compound; symmetry; case; theory; remark; result; observed
IrAl3; P63/mmc; (11-20) surface, 10.7 Å film; PET-OMAD-S (machine-learned potential); -; surface energy γ 1.35 J m-2; -
rhombohedral CuMn₄; No. 166; (101̄1) slab, film thickness 8.5 Å; DFT-PBE; doubtful; work function 4.15 eV; -
MoSeTe; P3m1; sheet, 1 layer; DFT (LDA); doubtful; valence band maximum below the vacuum level 5.61 eV; -
monoclinic Co₃Ni₂Si₁₀; No. 12; neutral missing silicon atom (V(Si)) (site 2 of 5), 45-atom supercell, referenced to the pure elements; DFT-PBEsol; -; defect formation energy 2.34 eV; -
3R graphite (C); -; neutral hydrogen interstitial (Hᵢ), -0.75% biaxial (0001) strain, 32-atom supercell, elemental reference states; MACE-MPA-0 (machine-learned potential); doubtful: it includes the strain energy of another functional's geometry; defect formation energy 0.67 eV; -
tetragonal Au₃Pd₅; No. 139; -; DFT-PBEsol; -; bulk modulus 195 GPa; -
tetragonal O₃RuSr; No. 140; oxygen-site nitrogen (N(O)) (6-fold site), 16.7% N doping; DFT-HSE06; -; "net spin magnetic moment per cell 1 μB; largest on-site spin moment 0.372 μB"; -
NTi; -; (110) slab, film thickness 6.0 Å; rev-vdW-DF2; -; D(E) averaged from about 0.2 eV below to about 0.2 eV above E_F 0.543 states/eV per atom; -
orthorhombic Cr₂Si₆W; No. 21; (001) slab, film thickness 19.2 Å; DFT-PBE; doubtful; computed E_g 0.00 eV; -
SrMg2Bi2; P-3m1; neutral Mg interstitial, 30-atom cell; DFT-r2SCAN; -; maximum host-atom displacement Δr_max 0.081 Å; -
Al4Se3S; P3m1; Zn substituting for Al (site 2 of 4), 1 in 16; PBE+D3(BJ); doubtful: the moment doesn't fit the electron count, so bands are partly filled on this k-mesh; "net spin magnetic moment per cell 0.556 μB; largest on-site spin moment 0.024 μB"; -
monoclinic AlGaO₃; No. 8; oxygen-site nitrogen (N(O)) (next to 3 Ga), 5.56% N doping; DFT (LDA); -; "computed maximum gap around the Fermi energy 2.010 eV; computed energy gap between occupied and unoccupied states 0.749 eV"; AlGaO3 (alloy, R-3c): band gap 6.45 eV (film, XPS energy-loss onset)